ordered Hf0.5Ti0.5GeSi (F222) by r2SCAN meta-GGA -> electronic DOS in a window of about ±0.2 eV centered on the Fermi energy 0.323 states/eV per atom
(100)-oriented FeB-type hafnium monosilicide surface, t_film = 10.2 Å by DFT (PBE) (remark: doubtful: it includes the strain energy of another functional's geometry) -> E_surf 2.53 J/m²
W2Mo (Fmmm), (010) surface, 8.9 Å film by DFT (PBEsol) -> E_surf 3.41 J/m²
C (Fmmm), sheet, 5 layers by rVV10 -> WF 4.33 eV [experiment: C (graphene, P63/mmc): work function = 4.6 eV (monolayer)]
Co2PtNiSi4 (Pm) by r2SCAN meta-GGA -> lattice parameter a 5.146 angstrom, lattice parameter b 3.336 angstrom, c lattice constant 5.825 angstrom, conventional-cell β 90.32 degrees
ordered Ga0.5In0.5LuO3 (R3) by MACE-MPA-0+D3(BJ) (machine-learned potential) -> atomic volume 12.3 Å^3/atom
Sc4AlInN6 (Cm) by DFT (PBEsol) -> calculated energy band gap 0.62 eV
TiTaC2 (P4/mmm), neutral vacant tantalum site (Va_Ta), 32-site supercell by RPBE -> electronic DOS in a window of about ±0.4 eV centered on the Fermi energy 0.268 states/eV per atom
SnSi5C6 (P3m1), neutral vacant silicon site (Va_Si) (site 4 of 5), 48-site supercell by DFT (PBEsol) -> mean outward NN displacement Δr around the defect 0.242 angstrom, maximum change in position of a host atom 0.367 angstrom
Ba2TiNbO6 (P4/mmm) by r2SCAN meta-GGA -> electronic DOS in a window of about ±0.4 eV centered on the Fermi energy 0.218 states/eV per atom
(10-10)-oriented hexagonal close-packed zinc surface, t_film = 6.8 Å by DFT-LDA -> calculated energy band gap 0.00 eV [experiment: bulk Zn (P63/mmc): band gap = 0 eV (a metal, no gap)]
(11-20)-oriented ordered Mg0.5Hg0.5S surface (R3m), t_film = 8.3 Å by HSE06@PBE -> electron affinity χ 4.19 eV
(001)-oriented Ti3CN2 surface (Immm), t_film = 9.0 Å by DFT (PBEsol) -> electronic DOS in a window of about ±0.2 eV centered on the Fermi energy 0.480 states/eV per atom
vacancy-ordered double perovskite rubidium hexachloroplatinate (Fm-3m), barium atom occupying a rubidium lattice site (Ba_Rb), sublattice concentration 1/8 by DFT (PBEsol) (remark: doubtful) -> total spin moment per cell 0.196 μ_B, largest atomic spin magnetic moment 0.023 μ_B
ordered Zr0.25Ti0.75Si0.75Ge0.25 (Pm), neutral titanium antisite on the zirconium site (Ti_Zr), 32-site supercell by DFT (PBE) -> electronic DOS in a window of about ±0.4 eV centered on the Fermi energy 0.428 states/eV per atom
RhAuPb4 (I422) by PET-OMAD-S (machine-learned potential) -> atomic volume 23.4 Å^3/atom
(11-20)-oriented AgCu surface (R-3m), t_film = 5.5 Å by r2SCAN meta-GGA -> WF 4.24 eV
CuCd2ScS4 (I-42m) by DFT (PBE) -> directionally averaged hole effective mass (harmonic mean) 2.082 m0
ZnAlGaSe4 (I-4), neutral Ga-on-Al antisite, 35-atom cell, from the pure elements by r2SCAN meta-GGA -> E_form 0.76 eV
ordered NbAs0.5P0.5 (Cm) by DFT (PBE) -> bulk modulus B 174 GPa
(001)-oriented β-silver telluride surface (P21/c), t_film = 15.2 Å by optB88-vdW -> WF 4.38 eV
Zn2NCl (Pna21), (010) surface, 10.9 Å film by HSE06 hybrid DFT -> electron affinity χ 3.61 eV
hexagonal NiSe (P63/mmc), Fe substituting for Ni, 1 in 16 by DFT-LDA (remark: doubtful) -> substitution energy 0.28 eV
(001)-oriented FeMoSi2 surface (P21), t_film = 9.4 Å by PET-OMat-S (machine-learned potential) -> E_surf 2.37 J/m²
NbMo (Cmmm), (100) surface, 8.0 Å film by AM05 -> WF 3.20 eV
ordered BiSbSe0.5Te2.5 (C2/m), 2D sheet, 2 monolayers by r²SCAN+D3(BJ) -> cleavage energy 0.30 J/m²
alpha-cesium lead iodide by r2SCAN meta-GGA -> atomic volume 51.2 Å^3/atom [experiment: CsPbI3 (Pnma): volume = 44.39 Å³/atom (293 K, diffraction)]
CdCuGe (Ima2), As substituting for Ge, 1 in 8 by DFT (PBE) (remark: doubtful: it includes the strain energy of another functional's geometry) -> substitution energy -0.12 eV
MoRe3S4Te4 (R3m), neutral S-on-Re antisite, 48-atom cell by r2SCAN meta-GGA -> electronic DOS in a window of about ±0.4 eV centered on the Fermi energy 0.289 states/eV per atom
(010)-oriented YScInN3 surface (Imm2), t_film = 7.0 Å by HSE06 hybrid DFT -> electron affinity χ 2.09 eV
Ti3Ta3C4Si2 (P3m1), Hf substituting for Ta (site 3 of 3), 1 in 12 by DFT (PBE) -> lattice parameter a 3.131 angstrom, c lattice constant 17.83 angstrom, average distance from the impurity site to the 6 nearest atoms 2.273 angstrom, volumetric strain based on volume per atom 0.481 %
ilmenite cadmium metastannate (R-3) by MACE-MPA-0 (machine-learned potential) -> atomic volume 13.5 Å^3/atom